First-principles data

compound & space group & case & theory & computed band gap [eV] & measured \\
\hline
spinel Li2MnCl4 & - & - & r2SCAN+U+rVV10 & 4.88 & - \\
K2PtI6 (potassium platinum iodide) & No. 148 & - & HSE06 & 1.44 & K2PtI6 (P4/mnc): band gap 1.36 eV (powder) \\
Ni3S2 (nickel sulfide) & No. 230 & - & r²SCAN & 0.00 & Ni3S2 (R32): band gap 0 eV (a metal, no gap) \\
LiAgTe2F10 & P-1 & - & an optimally tuned hybrid with spin-orbit coupling & 8.21 & - \\
Ni2Fe3F10 (nickel iron fluoride) & No. 12 & - & r2SCAN+U & 2.35 & - \\
ordered In0.5Al0.5S & No. 140 & - & HSE06 & 0.06 & - \\
NaAuF6 & Fm-3m & - & r²SCAN & 2.71 & - \\
Na2LiAuS2 (sodium lithium gold sulfide) & No. 72 & - & an optimally tuned hybrid with spin-orbit coupling & 4.23 & - \\
K3Mg4Se4Br3 & No. 38 & - & r2SCANh & 4.03 & - \\
KNiO2 (potassium nickel oxide) & No. 92 & - & r²SCAN & 1.07 & - \\
Pb2AlTaO6 & Fm-3m & - & HSE06 with spin-orbit coupling & 3.37 & - \\
AlCrO3 & R-3 & - & r²SCAN & 3.35 & - \\
YbMg2Sb2 (ytterbium magnesium antimonide) & No. 164 & - & r2SCAN+rVV10 & 0.00 & - \\
SrCa4O5 & R-3m & - & an optimally tuned hybrid with spin-orbit coupling & 6.09 & - \\
K2CrS2 (potassium chromium sulfide) & No. 71 & - & PBE & 1.17 & - \\
tetragonal LaBiOS2 & - & - & HSE06 & 1.24 & band gap 1.1 eV (layered BiS2-type, ceramic, 300 K, ultraviolet photoemission) \\
K2SnF6 (potassium tin fluoride) & No. 14 & - & r²SCAN & 6.55 & - \\
RbLuW2O8 (rubidium lutetium tungsten oxide) & No. 60 & - & HSE06 & 5.89 & - \\
Cs2LiAsO4 & I-4 & - & r²SCAN & 4.91 & - \\
KOH·4H2O & No. 38 & no spin & r2SCAN+rVV10 & 5.38 & - \\
HfFeSi & Pnma & - & r²SCAN & 0.00 & - \\
wurtzite-derived Zn2PN3 & - & - & HSE06 & 4.15 & band gap 3.7 eV (powder, diffuse reflectance) \\
Tl2GeTe2 & No. 166 & - & HSE06 & 0.08 & - \\
intermetallic NaMgBi & No. 129 & - & HSE06 & 0.75 & - \\
anti-K2NiF4-type Ba4Bi2O & - & - & HSE06 & 1.08 & - \\
intermetallic Mn4Ni2RuPd & No. 139 & - & r²SCAN & 0.00 & - \\
Lu3GaO6 (lutetium gallium oxide) & No. 14 & - & PBE & 4.03 & - \\
Sc3ReAu2 & P-3m1 & - & r²SCAN & 0.00 & - \\
KMgP3O9 & P-6c2 & - & r2SCAN0 & 8.23 & - \\
PbCu3O4 (lead copper oxide) & No. 74 & - & r²SCAN & 0.57 & - \\
CsLuHfO4 (cesium lutetium hafnium oxide) & No. 11 & - & HSE06 & 5.14 & - \\
ordered Na0.5Li0.5F & No. 227 & - & HSE06 & 9.60 & - \\